When trimanganese silicide in P6_3/mmc, #194 (cell parameters taken from Mn3Ge) is calculated with DFT-PBEsol, the density of states within about 0.2 eV of the Fermi level is 1.244 states/eV per atom, the spin polarisation near the Fermi level is 42.50 % and the largest spin moment on one atom is 1.491 μB. Experiment gives unstrained Mn3Si (Fm-3m) an ordered moment of 1.72 μB (single crystal, for Mn, single-crystal neutron diffraction). We ran rMS-RPBEl on TaRu5 in P4/mmm (on the lattice of TaCu5) and found that its density of states within about 0.2 eV of the Fermi level is 0.922 states/eV per atom.